Calculated properties

| crystal | symmetry | case | theory | remark | result | experiment |
|---|---|---|---|---|---|---|
| hcp Ag | P63/mmc | +1.5% biaxial strain in the (11-20) plane, other dimensions held | EAM (force field) | - | energy relative to the unstrained structure 5.363 meV/atom; average of the two in-plane principal stresses (tension taken as positive) 3.218 GPa | - |
| gadolinium oxybromide | P4/nmm, tetragonal | - | DFT-PBEsol | - | calculated bandgap energy 2.87 eV | - |
| RuGe | Pm-3m | +2.4% uniaxial strain along [001], other dimensions held | DFT (LDA) | - | axial stress under uniaxial loading (tensile positive) 10.04 GPa | - |
| NbTaAg2O6 | R-3, rhombohedral | - | MACE-MPA-0+D3(BJ) (machine-learned potential) | - | lowest Γ-point phonon frequency excluding acoustic modes (imaginary reported as negative) -93.84 cm-1 | - |
| RbKAl2H8 | Cmmm | - | rVV10 | - | enthalpy of formation -0.25 eV atom⁻¹ | - |
| cubic zinc sulfide | - | uniaxially strained by -0.8% along [001] | DFT-PBEsol | - | atomic volume 19.2 Å³ per atom | unstrained ZnS (F-43m): volume = 19.78 Å³/atom (diffraction) |
| PZT 50/50 | P4/mmm, tetragonal | at 7.5 GPa | DFT-PBE | - | relative change in volume ΔV/V0 -4.099 % | - |
| Ag3InO2 | Cmce, orthorhombic | under biaxial strain of -1.5% in the (100) plane, other dimensions fixed | DFT-PBEsol | - | density of states within about 0.4 eV of the Fermi energy 0.133 states/eV per atom | - |
| Cu2Ni | I4/mmm, tetragonal | - | DFT-PBE | - | atomic volume 11.5 Å³ per atom | - |
| rhombohedral BaTiO3 | R3m | +1.6% biaxial strain in the (10-10) plane, other dimensions held | CHGNet 0.3.0+D3(BJ) (machine-learned potential) | - | lowest Γ-point phonon frequency excluding acoustic modes (imaginary reported as negative) 119.5 cm-1 | - |
| Pd3Ag3Sn2 | Pmm2 | - | MACE-MPA-0 (machine-learned potential) | without LO-TO splitting | top zone-centre optical mode 158 cm-1 | - |
| SiO2 | P212121 | - | PET-OMAD-S (machine-learned potential) | - | atomic volume 14.9 Å³ per atom | volume = 15.57 Å³/atom (diffraction) |